crystal	space group	system	functional	V/N [Å3/atom]	measured
tetragonal MoPd4	#87	(001) in-plane biaxial strain of +3%	MEAM (force field)	15.0	-
NiZnC4N4	P42/mcm	-	PET-OMat-S (machine-learned potential)	18.2	-
trigonal Be3Zn3Se5Te	#156	-	PBEsol	20.5	-
hexagonal TaMo2	#194	-	HSE06	16.8	-
Al2STe2	C2/m	-	r2SCAN+D3(BJ)	30.1	-
monoclinic InGa2BP4	#6	-	PET-OMAD-S (machine-learned potential)	18.9	-
cubic CaZrO3	Pm-3m	-	PBEsol	13.8	volume = 12.99 Å³/atom (diffraction)
C12H10P2Te2	P1	-	r2SCAN+D3(BJ)-ATM+SOC	13.5	-
Ba3Ag2P4	C2/m	-	PET-MAD-S 1.6 (machine-learned potential)	25.5	-
vacancy-ordered double perovskite cesium hexabromoplatinate	#225	-	PBEsol	33.2	-
monoclinic BaHfAsPO8	#8	-	PBEsol	15.2	-
trigonal TiCuAgF8	#156	external pressure of 8 GPa	r2SCAN	12.0	-
orthorhombic Zr2Ti4GeAs2	#38	external pressure of 3 GPa	MACE-MPA-0 (machine-learned potential)	17.2	-
tetragonal YGa2AlN4	#82	-	HSE06	12.6	-
tetragonal Mg2NaAlSe4	#121	-	HSE06	26.4	-
monoclinic BWO (Bi2WO6)	#12	-3% [010] uniaxial strain	PET-OMat-S+D3(BJ) (machine-learned potential)	13.9	unstrained Bi2WO6 (C2/m): volume = 14.40 Å³/atom (diffraction)
monoclinic C4H10N12O8	#15	external pressure of 3 GPa	r2SCAN+D3(BJ)	8.6	C4H10N12O8 (C2/c) at ambient pressure: volume = 10.27 Å³/atom (296 K, diffraction)
hexagonal Ba5Mg	#189	-	PET-OMat-S (machine-learned potential)	54.5	-
cubic perovskite BZO	-	(110) in-plane biaxial strain of -3%	SevenNet-l3i5+D3(BJ) (machine-learned potential)	14.6	unstrained BaZrO3 (Pm-3m): volume = 14.73 Å³/atom (diffraction)
monoclinic Nb2NiSb	#11	-	PBEsol	16.9	-
orthorhombic MgGe6	#63	-	PET-OMat-S (machine-learned potential)	23.0	-
cubic Nb15Al	#221	-	MACE-MPA-0 (machine-learned potential)	18.1	-
orthorhombic CuInSnTe4	#74	-	MACE-MPA-0 (machine-learned potential)	31.0	-
monoclinic barium orthosilicate (Ba2SiO4)	#11	(100) in-plane biaxial strain of -1.2%	r2SCAN	17.5	unstrained Ba2SiO4 (Pnma): volume = 15.84 Å³/atom (diffraction)
orthorhombic zirconium oxide (ZrO2)	#60	-	MACE-MPA-0 (machine-learned potential)	13.0	ZrO2 (P21/c): volume = 11.72 Å³/atom (diffraction)
Ti3MoPd2	P-3m1	at 8 GPa	EAM (force field)	16.1	-
cubic VWFe4	#216	-	PBEsol	11.5	-
hexagonal RbY2TlSe4	#187	-	HSE06	29.9	-
monoclinic C3H9ClPb	#11	-	r2SCAN+rVV10+SOC	11.5	-
triclinic C6F8O4	#2	-	HSE06+D3(BJ)	13.2	-
tetragonal Co2ZrSi2	#139	-3% [100] uniaxial strain	PBEsol	13.0	-
monoclinic ordered Rb0.5K0.5Cu2Cl2I	#6	(100) in-plane biaxial strain of +4.5%	HSE06	29.1	-